PdPt6Ni5 (space group Immm) was studied in DFT (r2SCAN), where its formation energy from the elements equals -0.1 eV/atom.
As measured, MoN (P63mc) has a shear modulus of 190 GPa (ultrasonic sound velocities). WC-type molybdenum mononitride (space group P6̄m2, No. 187) was studied in DFT (PBEsol), where its electronic density of states near the Fermi level (within about 0.2 eV) equals 0.532 states/eV per atom, its mean Fermi speed equals 6.422 10⁵ m/s, its shear modulus (VRH average) equals 186.3 GPa, its modulus of elasticity (Hill average) equals 480.1 GPa, its elastic modulus C11 equals 651.0 GPa and its elastic modulus C12 equals 192.5 GPa.
Within PET-OMAD-S (machine-learned potential), orthorhombic Cs₂SiAsP (space group Ima2, No. 46) is found to have an average volume per atom of 33 A^3/atom.
rhombohedral PbHfS₃ (space group R3̄c, No. 167) was studied in hybrid DFT (HSE06), where its computed band gap equals 1.9 eV.
orthorhombic Co₆Mg₃Al₂Si (space group Immm, No. 71) (P = 1.5 GPa) was studied in DFT (r2SCAN), where its d_max from Mg to its first coordination shell equals 2.860 Å and its relative change in volume ΔV/V0 equals -0.904 %.
Within PET-OMAD-S (machine-learned potential), rhombohedral SrTl₂MoWO₈ (space group R3m, No. 160) is found to have an average volume per atom of 17 A^3/atom.
Within SevenNet-0 (machine-learned potential), tetragonal calcium indate (space group I4/mmm, No. 139) is found to have an average volume per atom of 14 A^3/atom.
Within hybrid DFT (HSE06), tetragonal RuCoCuAl (space group P4mm, No. 99) (sheared by +6.75% between the [001] and [110] axes) (remark: doubtful: the run may have ended in a false, metastable or unconverged electronic or spin state) is found to have an electronic density of states near the Fermi level (within about 0.2 eV) of 0.334 states/eV per atom, a spin polarization P close to the Fermi level of -41.18 % and a maximum local spin moment of 1.758 Bohr magnetons.
Within DFT (r2SCAN), AuAgGa2 (space group Cmcm) is found to have an average volume per atom of 17 A^3/atom.
monoclinic Mg₂SnCdTe₄ (space group C2/m, No. 12) was studied in DFT (PBEsol) (remark: without LO-TO splitting), where its highest phonon wavenumber at q = 0 (without LO–TO splitting) equals 210 1/cm.
Within r2SCAN+D3(BJ), 1T'-molybdenum ditelluride is found to have a shortest Te nearest-neighbour distance of 2.696 Å and a d_max from Te to its first coordination shell of 2.821 Å.
tetragonal K₆ZnCdH₁₀ (space group I4̄2m, No. 121) ((001) biaxial strain, ε∥ = +2%, ε⊥ = 0) was studied in DFT (r2SCAN), where its hole conductivity effective mass (directional harmonic mean) equals 2.289 m0, its strain energy equals 1.215 meV atom⁻¹ and its average in-plane normal stress (+ tensile, − compressive) equals 0.687 GPa.
Within M11, CuCd2GaSe4 (space group Pmn21) is found to have a computed minimum direct energy gap of 5.942 eV and a median energy of optical excitations of 10.93 eV.
Within hybrid DFT (HSE06), a sheet of Hf3TiS8 (+1.5% biaxial strain in its plane) is found to have a computed minimum direct energy gap of 1.706 eV, a strain energy of 5.185 meV atom⁻¹ and a mean in-plane 2D stress (positive = tensile) of 1.443 N/m.
Within hybrid DFT (HSE06), monoclinic AsNO (space group Cc, No. 9) is found to have a bulk modulus K of 44 GPa.
orthorhombic Zr₆MnAu (space group Cmmm, No. 65) was studied in MACE-MPA-0 (machine-learned potential), where its energy per atom referenced to the I4/mmm atomic arrangement equals -12.38 meV atom⁻¹.
Within RPA@r2SCAN, rhombohedral lithium indium oxide (space group R3̄m, No. 166) (remark: doubtful: it includes the strain energy of another functional's geometry) is found to have a formation energy from the elements of -1.9 eV/atom.
tetragonal SiGe₇ (space group P4̄m2, No. 115) (+3% uniaxial strain parallel to [001]) was studied in GFN1-xTB (tight binding), where its strain energy equals 4.702 meV atom⁻¹ and its σ (uniaxial, tension positive) equals 2.124 GPa.
Within BLYP, tetragonal CaAu₂Sn₇ (space group I4/mmm, No. 139) is found to have an average volume per atom of 29 A^3/atom.
orthorhombic nitrogen (space group Immm, No. 71) was studied in DFT-LDA (remark: doubtful: it relaxed to a cell whose proportions differ from the given one's by over 8%), where its average volume per atom equals 16 A^3/atom.
Fe6IrPtAl8 (space group I4/mmm) was studied in BEEF-vdW (remark: doubtful), where its net magnetic moment μ equals 0.2 μB per atom.
triclinic Ag₃AuZn₂O₈ (space group P1̄, No. 2) was studied in GW (G0W0 from HSE06), where its computed band gap equals 2.5 eV.
triclinic C₁₂H₁₀Cl₂HgN₂O₄ (space group P1̄, No. 2) was studied in HSE06+D3 (remark: doubtful), where its hole conductivity effective mass (directional harmonic mean) equals 2.649 m0.
Within DFT (r2SCAN), tetragonal Hf₅N₄ (space group I4/m, No. 87) (-1.2% biaxial strain parallel to (110)) is found to have a c of 4.503 Å, a density of 13.95 g/cm3, a mean nearest-neighbour (NN) spacing of 2.193 Å, a shortest N nearest-neighbour distance of 2.177 Å, a d_max from N to its first coordination shell of 2.274 Å and a lattice strain perpendicular to the (110) planes of 0.877 %.
Within PET-OMat-S (machine-learned potential), tetragonal BaIrRhP₂ (space group I4̄m2, No. 119) is found to have a lowest ω_opt(Γ) (< 0 if imaginary) of 72.06 1/cm.
triclinic Cu₂HgSnS₂Se₂ (space group P1, No. 1) was studied in DFT (r2SCAN), where its lattice parameter a equals 6.929 Å, its cell length b equals 6.970 Å, its c equals 8.038 Å, its density equals 6.044 g/cm3, its mean nearest-neighbour (NN) spacing equals 2.381 Å and its shortest Sn nearest-neighbour distance equals 2.459 Å.
Within DFT (PBEsol), rhombohedral Cr₂HfVN₄ (space group R3m, No. 160) is found to have an average volume per atom of 9 A^3/atom.
Within DFT (PBEsol), orthorhombic Hg₂MgZnSe₄ (space group Fmm2, No. 42) is found to have an average volume per atom of 26 A^3/atom.
trigonal Y₂NOCl (space group P3m1, No. 156) was studied in DFT (r2SCAN), where its elastic modulus C33 equals 111.5 GPa, its elastic modulus C44 equals 35.16 GPa, its Voigt-Reuss-Hill Poisson ratio ν_VRH equals 0.302, its polycrystalline longitudinal sound velocity equals 5.463 km/s, its shear sound speed (polycrystalline) equals 2.910 km/s and its θD from the mean sound velocity equals 371.6 K.
MnIr2Sn (space group Fm-3m) (on the lattice of MnIr2Ga) was studied in DFT-LDA, where its net magnetic moment μ equals 1.2 μB per atom.
tetragonal La₂Ni₄ZnGa₃ (space group P4̄m2, No. 115) (+2.4% uniaxial strain parallel to [110]) was studied in MACE-MPA-0 (machine-learned potential), where its average volume per atom equals 18 A^3/atom.
Within SevenNet-0 (machine-learned potential), tetragonal TaW₄Mo₄ (space group I4/mmm, No. 139) is found to have a shear modulus (VRH average) of 29.77 GPa, a modulus of elasticity (Hill average) of 86.00 GPa, an elastic modulus C11 of 309.6 GPa, an elastic modulus C12 of 224.2 GPa, an elastic modulus C13 of 230.5 GPa and an elastic modulus C33 of 333.4 GPa.